{"formula": "TiGeC₂", "sg": "P6₃mc", "xc": "PET-MAD-S 1.6 (machine-learned potential)", "lowest optical phonon at the zone centre (negative if imaginary) [cm⁻¹]": 93.22}
{"formula": "bcc sodium", "xc": "r²SCAN+D4", "density of states within about 0.2 eV of the Fermi level [states/eV per atom]": 0.451, "mean Fermi velocity [10⁵ m/s]": 11.06}
{"formula": "ordered HgS₀.₆Se₀.₂Te₀.₂", "sg": "R3m", "case": "(0001) in-plane biaxial strain of -4.5%", "xc": "Stillinger-Weber (force field)", "volume [Å³ per atom]": 26}
{"formula": "scandium tantalate", "sg": "P4̄m2", "case": "under an applied pressure of 5 GPa", "xc": "DFT-PBEsol", "volume [Å³ per atom]": 10}
{"formula": "gallium(III) telluride", "sg": "Cc", "xc": "PW91", "remark": "doubtful: the k-points may have missed a band edge, or a crossing of bands", "computed band gap [eV]": 0.7, "lab value": "Ga2Te3 (F-43m): band gap = 1.1 eV (298 K)"}
{"formula": "ordered Hf₀.₅Zr₀.₅S₂", "case": "isolated sheet", "xc": "DFT-PBE", "remark": "doubtful", "mean electron effective mass [electron masses]": 0.49}
{"formula": "FeCo₂Pt", "sg": "Fm3̄m", "xc": "DFT-PBE", "lowest optical phonon at the zone centre (negative if imaginary) [cm⁻¹]": 164.2}
{"formula": "B2 NiMn", "xc": "DFT-PBE", "lattice constant a [Å]": 2.921, "density [g/cm³]": 7.574, "mean distance to the nearest neighbour [Å]": 2.529, "shortest distance from Mn to its first shell of neighbours [Å]": 2.529, "longest distance from Mn to its first shell of neighbours [Å]": 2.529, "lab value": "a = 2.98 Å (diffraction)"}
{"formula": "ordered Ba₀.₅Sr₀.₅HfO₃", "sg": "P4/mmm", "case": "uniaxial strain ε = -1% along [010]", "xc": "DFT-r2SCAN", "volume [Å³ per atom]": 14}
{"formula": "WMoSe4", "sg": "P-6m2", "case": "+1% biaxial strain in the (0001) plane", "xc": "GFN1-xTB (tight binding)", "remark": "doubtful: it relaxed to a cell whose proportions differ from the given one's by over 8%", "energy relative to the unstrained cell [meV/atom]": 2.107, "mean in-plane stress, positive in tension [GPa]": 1.739}
{"formula": "simple cubic germanium", "xc": "DFT (LDA)", "elastic constant C44 [GPa]": 14.37, "Poisson's ratio (Hill average)": 0.344, "longitudinal speed of sound in a polycrystal [km/s]": 4.261, "transverse speed of sound in a polycrystal [km/s]": 2.080, "elastic Debye temperature [K]": 263.2, "lab value": "Ge (Fd-3m): longitudinal speed of sound = 5.5 km/s (single crystal), Debye temperature = 362 K (below 4 K); Ge (cubic, Fd-3m): Poisson's ratio = 0.278, transverse speed of sound = 3.2 km/s"}
{"formula": "ordered Sn₀.₅Ge₀.₅Se₂", "sg": "P2/m", "case": "uniaxial strain ε = +1% along [001]", "xc": "PBE+D3(BJ)", "energy relative to the unstrained cell [meV/atom]": 0.700, "uniaxial stress, positive in tension [GPa]": 0.913}
{"formula": "SrZnSn2O6", "sg": "P4/mmm", "xc": "DFT-r2SCAN", "remark": "without LO-TO splitting", "highest zone-center phonon frequency [cm⁻¹]": 863}
{"formula": "ordered Ga₀.₇₅Al₀.₂₅N", "sg": "Amm2", "case": "uniaxial strain ε = +1% along [010]", "xc": "GFN1-xTB (tight binding)", "energy relative to the unstrained cell [meV/atom]": 0.570, "uniaxial stress, positive in tension [GPa]": 1.415}
{"formula": "FeB-type titanium monosilicide", "case": "uniaxial strain ε = +1% along [100]", "xc": "DFT-r2SCAN", "density of states within about 0.2 eV of the Fermi level [states/eV per atom]": 0.286}
{"formula": "LiNbS₂", "sg": "P6̄m2", "xc": "SevenNet-0 (machine-learned potential)", "formation energy [eV per atom]": -1.0}
{"formula": "CoFe", "sg": "Cmmm", "xc": "DFT (LDA)", "density of states within about 0.2 eV of the Fermi level [states/eV per atom]": 1.219, "mean Fermi velocity [10⁵ m/s]": 3.066, "spin polarisation near the Fermi level [%]": -46.26, "largest spin moment on one atom [μB]": 2.333, "energy relative to the P2/c structure [meV/atom]": -7.13, "lab value": "CoFe (ordered CsCl type, Pm-3m): ordered moment = 3.05 μB (for Fe, approximate)"}
{"formula": "In4PAs3", "sg": "P-43m", "xc": "PET-OMAD-S (machine-learned potential)", "volume [Å³ per atom]": 28}
{"formula": "aluminum telluride", "case": "isolated sheet", "xc": "DFT-PBEsol", "mean distance to the nearest neighbour [Å]": 2.738, "height between the outermost atoms [Å]": 6.585, "lattice constant a [Å]": 3.952, "mean distance from the Al site to its 6 nearest neighbours [Å]": 2.820}
{"formula": "CrCl2", "sg": "Pnn2", "case": "-1.6% biaxial strain in the (001) plane", "xc": "DFT-PBEsol", "computed band gap [eV]": 0.6}
{"formula": "wurtzite cadmium selenide", "case": "uniaxial strain ε = +3% along [0001]", "xc": "PBEsol+D3(BJ)", "computed smallest direct gap [eV]": 0.482, "lab value": "unstrained CdSe (P63mc): band gap = 1.7 eV (300 K)"}
{"formula": "Sc₂BiAlO₆", "sg": "P6̄m2", "xc": "DFT-PBEsol", "volume [Å³ per atom]": 13}
{"formula": "Fe₆PdNi", "sg": "P4/mmm", "case": "(001) in-plane biaxial strain of -4.5%", "xc": "optB88-vdW", "density of states within about 0.2 eV of the Fermi level [states/eV per atom]": 1.075, "spin polarisation near the Fermi level [%]": -50.74, "largest spin moment on one atom [μB]": 2.590}
{"formula": "NaCrP2S7", "sg": "C2", "case": "+2.4% biaxial strain in the (001) plane", "xc": "rSCAN", "net magnetic moment [μB per atom]": 0.3}